First-principles data

## La₂Mn₂O₃Se₂ (I4/mmm, tetragonal)
r²SCAN results
maximum local magnetic moment: 3.92 Bohr magnetons
spontaneous magnetization: 0.00 T
min(E_non-FM) − EFM: -172 meV per magnetic atom
lab value: ordered moment 4.147 μB (for Mn, 6 K, neutron powder diffraction)

## Ba₈Zn₇Mo(CO₃)₈F₁₆ (Pm, monoclinic)
r²SCAN results
remark: the magnetic order is undecided
maximum local magnetic moment: 1.10 Bohr magnetons
spontaneous magnetization: 0.03 T
min(E_non-FM) − EFM: 0.0 meV per magnetic atom

## Ba₃Mo₂O₇ (I4/mmm, tetragonal)
r²SCAN results
maximum local magnetic moment: 0.85 Bohr magnetons
spontaneous magnetization: 0.00 T

## Na3CrF6 (P21/c)
r²SCAN+rVV10 results
remark: the magnetic order is undecided
maximum local magnetic moment: 2.39 Bohr magnetons
spontaneous magnetization: 0.29 T
min(E_non-FM) − EFM: 0.0 meV per magnetic atom